First-principles data

At the MACE-MPA-0 (machine-learned potential) level, an atomically thin sheet of Mo1 Te2 (strained -1% along both in-plane axes) shows a frequency of the lowest Γ-point optical mode (negative values denote imaginary frequencies) of 110.3 cm^-1.
At the Tersoff (force field) level, SiC2 in P-3m1 (+1% biaxial strain in the (0001) plane) shows a frequency of the lowest Γ-point optical mode (negative values denote imaginary frequencies) of 264.3 cm^-1.
At the PBE level, monoclinic Hf1 N4 Sn2 in Pm, no. 6 shows an average distance from the Hf site to its 4 nearest neighbors of 2.062 angstrom.
At the r2SCAN+rVV10 level, trigonal Mo1 S3 Se1 Sn1 in P3m1, no. 156 (under an applied pressure of 3 GPa) shows a volume of 19.9 Å3/atom.
According to PBE+U, rhombohedral Mn1 O6 Ru1 Sr3 in R-3c, no. 167 has a ΔE_f of -2.55 eV per atom.
According to PBEsol, monoclinic ordered In0.5Sc0.5N in Cm, no. 8 (keeping the InGaN2 lattice) has a frequency of the lowest Γ-point optical mode (negative values denote imaginary frequencies) of 72.60 cm^-1.
According to PBE0@PBE, trigonal Cl2 Pb1 in P-3m1, no. 164 has a theoretical smallest direct gap of 4.765 eV. Measurements on Cl2 Pb1 (Pnma) find a band gap of 4.86 eV (probably a direct gap, at an unstated temperature, from optical spectra, on microcrystals embedded in NaCl).
According to PBEsol, KNaCr2Se4 in C2/m (spins ferromagnetic) (remark: doubtful) has a hole effective mass m_h* harmonically averaged over directions of 2.314 m₀.